According to SevenNet-0 (machine-learned potential), PrAg3Sb2 [P-3m1] (remark: without LO-TO splitting) has a highest-frequency Γ mode without LO–TO splitting of 125 1/cm. At the SevenNet-l3i5 (machine-learned potential) level, K2NaZrOF5 [I4mm] (remark: without LO-TO splitting) shows a highest-frequency Γ mode without LO–TO splitting of 791 1/cm. According to PET-OMat-S (machine-learned potential), NbAgCu4 [F-43m] (remark: without LO-TO splitting) has a highest-frequency Γ mode without LO–TO splitting of 345 1/cm. According to PET-OMAD-S (machine-learned potential), KLi3H4Se4 [P2] (remark: without LO-TO splitting) has a highest-frequency Γ mode without LO–TO splitting of 2257 1/cm. At the PBEsol level, ZrSi4C5 [R3m] (remark: without LO-TO splitting) shows a highest-frequency Γ mode without LO–TO splitting of 901 1/cm. At the PET-MAD-S 1.6 (machine-learned potential) level, LaHg2Zn [Fm-3m] (remark: without LO-TO splitting) shows a highest-frequency Γ mode without LO–TO splitting of 124 1/cm. According to HSE06, RuBi2 [Fm-3m] (remark: without LO-TO splitting) has a highest-frequency Γ mode without LO–TO splitting of 147 1/cm. At the PET-OMat-S (machine-learned potential) level, KGeBi [P63mc] (remark: without LO-TO splitting) shows a highest-frequency Γ mode without LO–TO splitting of 177 1/cm. At the PBEsol level, VFeCoRh [Pmmm] (remark: without LO-TO splitting) shows a highest-frequency Γ mode without LO–TO splitting of 266 1/cm. At the SevenNet-0 (machine-learned potential) level, Fe2Co2Ni3 [Cmmm] (remark: without LO-TO splitting) shows a highest-frequency Γ mode without LO–TO splitting of 309 1/cm. At the PBEsol level, NbRu2Al3 [P4/mmm] (remark: without LO-TO splitting) shows a highest-frequency Γ mode without LO–TO splitting of 350 1/cm. According to SevenNet-l3i5+D3(BJ) (machine-learned potential), C4H12Br4FeP [F-43m] (remark: without LO-TO splitting) has a highest-frequency Γ mode without LO–TO splitting of 3045 1/cm. At the PBEsol level, anatase titanium(IV) oxide ((001) in-plane biaxial strain of -1%) (remark: without LO-TO splitting) shows a highest-frequency Γ mode without LO–TO splitting of 644 1/cm. When unstrained TiO2 (anatase, I41/amd) is measured, the highest zone-centre phonon is 639 cm⁻¹ (powder, Raman). At the PBEsol level, ThBi [R-3m] (-1% uniaxial strain along [0001]) (remark: without LO-TO splitting) shows a highest-frequency Γ mode without LO–TO splitting of 139 1/cm. According to PBEsol, CdZn2SeTe2 [P3m1] (remark: without LO-TO splitting) has a highest-frequency Γ mode without LO–TO splitting of 196 1/cm. According to PET-OMat-S+D3(BJ) (machine-learned potential), Cd4Zn2S3Te3 [P3m1] (remark: without LO-TO splitting) has a highest-frequency Γ mode without LO–TO splitting of 311 1/cm. At the GFN1-xTB (tight binding) level, ordered Sn0.5Si6.5Pb [P-42m] (remark: without LO-TO splitting) shows a highest-frequency Γ mode without LO–TO splitting of 423 1/cm. According to PET-OMat-S (machine-learned potential), Sc2AuAl4Ge2 [I4/mmm] (remark: without LO-TO splitting) has a highest-frequency Γ mode without LO–TO splitting of 306 1/cm. According to LDA, K2CdGe [Cmcm] (remark: without LO-TO splitting) has a highest-frequency Γ mode without LO–TO splitting of 234 1/cm. At the PBEsol level, PdSiS [Pca21] (remark: without LO-TO splitting) shows a highest-frequency Γ mode without LO–TO splitting of 437 1/cm. At the PBEsol level, Mn4NiC2As [P-6m2] (remark: without LO-TO splitting) shows a highest-frequency Γ mode without LO–TO splitting of 635 1/cm. At the PET-OMat-S+D3(BJ) (machine-learned potential) level, PbHg3SeTe3 [Pmm2] (remark: without LO-TO splitting) shows a highest-frequency Γ mode without LO–TO splitting of 138 1/cm. At the MACE-MPA-0 (machine-learned potential) level, Sr2Ag2CuO2Se2 [I4/mmm] (remark: without LO-TO splitting) shows a highest-frequency Γ mode without LO–TO splitting of 412 1/cm. At the SevenNet-0 (machine-learned potential) level, MnRh2Pt6 [C2/m] (remark: not the ground state; without LO-TO splitting) shows a highest-frequency Γ mode without LO–TO splitting of 191 1/cm. According to r2SCAN, GdAlH6 [R-3m] (remark: without LO-TO splitting) has a highest-frequency Γ mode without LO–TO splitting of 1738 1/cm. At the PBEsol level, Y3AlO6 [R3] (at 12 GPa) (remark: without LO-TO splitting) shows a highest-frequency Γ mode without LO–TO splitting of 718 1/cm. According to PET-OMat-S (machine-learned potential), Pb4SnSTe4 [I4mm] (remark: without LO-TO splitting) has a highest-frequency Γ mode without LO–TO splitting of 195 1/cm. According to MACE-MPA-0 (machine-learned potential), TiVGe [I4/mmm] (remark: without LO-TO splitting) has a highest-frequency Γ mode without LO–TO splitting of 274 1/cm. According to MACE-MPA-0 (machine-learned potential), MnFe6 [C2/m] (remark: not the ground state; without LO-TO splitting) has a highest-frequency Γ mode without LO–TO splitting of 180 1/cm. According to r2SCAN+D3(BJ), C12H12O4 [C2/m] (at 1.5 GPa) (remark: without LO-TO splitting) has a highest-frequency Γ mode without LO–TO splitting of 3206 1/cm. At the MACE-MPA-0 (machine-learned potential) level, Hg2SiS4 [I-42m] (remark: without LO-TO splitting) shows a highest-frequency Γ mode without LO–TO splitting of 494 1/cm. According to rVV10, RuF2I2 [Cmmm] (remark: not the ground state; without LO-TO splitting) has a highest-frequency Γ mode without LO–TO splitting of 508 1/cm.